Calculated properties

With LAK, we obtain for orthorhombic LaMoN3 (Pmc2_1) a ΔH_f of -1.14 eV per atom.
With PBEsol, we obtain for AlN (F-43m) (at 6 GPa) a V/N of 10.2 Å3/atom. Experimentally, AlN (P63mc) at ambient pressure has a volume of 10.43 Å³/atom (diffraction).